When the (11-20) face of GaInNSb (No. 160) (film 7.8 angstroms in thickness) is calculated with PBEsol, the ionization potential is 4.5 eV. When HgSe (F-43m) is measured, the ionisation energy is 5.8 eV (photoelectric threshold). When the (110) surface of zinc-blende HgSe (F-43m) (13.0 Å film) is calculated with PBEsol, the ionization potential is 5.2 eV. We ran PBEsol on the (110) face of chalcopyrite LGSe (film 10.4 angstroms in thickness) and found that its ionization potential is 6.0 eV. We ran PBEsol on the (11-20) surface of InBP2 (R3m) (3.6 Å film) and found that its ionization potential is 5.4 eV. When the (11-20) face of BInNP (No. 156) (film 8.4 angstroms in thickness) is calculated with PW91, the ionization potential is 4.8 eV. When an ultrathin sheet of Sb4Se3Te3 is calculated with PBEsol+D3 (remark: doubtful), the ionization potential is 5.2 eV. When a sheet of As (Cmce) (2 layers) is calculated with r2SCAN, the ionization potential is 4.3 eV. We ran LAK on an ultrathin sheet of Ge4H (H → Br in the outermost H layer) and found that its ionization potential is 5.7 eV. We ran PBE on the (001) face of zirconium oxysulfide (No. 198) (film 8.6 angstroms in thickness) and found that its ionization potential is 5.0 eV. When the (010) face of AlGaInP3 (No. 44) (film 7.9 angstroms in thickness) is calculated with HSE06@PBE, the ionization potential is 5.8 eV. When the (100) surface of ZrTiO4 (C2/m) (15.6 Å film) is calculated with PBE, the ionization potential is 6.1 eV. We ran optB86b-vdW on the (11-20) surface of Sn2GeSeTe2 (P3m1) (4.3 Å film) and found that its ionization potential is 4.8 eV. We ran PBE on the (001) face of rock-salt rubidium fluoride (film 14.4 angstroms in thickness) and found that its ionization potential is 5.7 eV. We ran r2SCAN on the (010) face of GeSi2 (No. 44) (17.7 Å layer with hydrogen surface passivation) and found that its ionization potential is 4.7 eV. When the (010) face of AlGa3Sb4 (No. 8) (film 10.8 angstroms in thickness) is calculated with PBE, the ionization potential is 4.6 eV. As measured, SrF2 (Fm-3m) has an ionisation energy of 10.96 eV (printed as work function, counted from valence band top). We ran PBEsol on the (110) face of cubic strontium fluoride (film 12.2 angstroms in thickness) and found that its ionization potential is 6.5 eV. When an ultrathin sheet of MoSe4W (No. 12) (2L) is calculated with LDA, the ionization potential is 5.4 eV. We ran revPBE+D3 on an ultrathin sheet of AlGa3SSeTe2 (remark: doubtful) and found that its ionization potential is 4.6 eV. When the (001) face of β-AlGaO3 (No. 12) (film 16.8 angstroms in thickness) is calculated with PBE+D4, the ionization potential is 7.1 eV. We ran PBEsol on the (010) face of Al4As5Ga (No. 8) (film 6.0 angstroms in thickness) and found that its ionization potential is 5.3 eV. Experiment gives AlN (P63mc) an ionisation energy of 9.5 eV (air-exposed epitaxial film, unchanged after sputter and anneal, synchrotron ARUPS). We ran PBEsol on the (10-10) face of wurtzite aluminum nitride (No. 186) (film 10.8 angstroms in thickness) and found that its ionization potential is 5.7 eV. When the (001) face of calcium iodide (No. 58) (film 4.5 angstroms in thickness) is calculated with LDA, the ionization potential is 6.9 eV. We ran HSE06@PBE on the (001) face of silver diphosphide (No. 14) (film 18.1 angstroms in thickness) and found that its ionization potential is 5.5 eV. We ran r2SCAN+D3(BJ) on an ultrathin sheet of Mo2S3Se (No. 8) (2L) (remark: doubtful) and found that its ionization potential is 5.1 eV. When ZrS2 (P-3m1) is measured, the ionisation energy is 6.9 eV (single crystal, (001) face, photoemission threshold). When an ultrathin sheet of zirconium disulfide (No. 194) (2L) is calculated with vdW-DF, the ionization potential is 6.7 eV. When the (010) face of aluminum niobate (No. 60) (film 16.9 angstroms in thickness) is calculated with r2SCAN+D3(BJ), the ionization potential is 7.1 eV. When the (110) face of zinc-blende GeSi (No. 216) (5.9 Å layer with hydrogen surface passivation) is calculated with HSEsol, the ionization potential is 5.2 eV. When the (0001) surface of Y2O3 (R-3c) (10.0 Å film) is calculated with WC, the ionization potential is 3.5 eV. We ran PBE+D3(BJ) on a sheet of TaReS4 (Pm) (1 layer) and found that its ionization potential is 5.7 eV. When the (100) face of H2KN (No. 138) (film 5.0 angstroms in thickness) is calculated with PBEsol+D3, the ionization potential is 3.3 eV. We ran LDA on the (10-10) face of Ge3Si (No. 186) (13.6 Å layer with hydrogen surface passivation) and found that its ionization potential is 4.4 eV. We ran LDA on an ultrathin sheet of antimony(III) telluride (No. 62) (3L) and found that its ionization potential is 4.5 eV.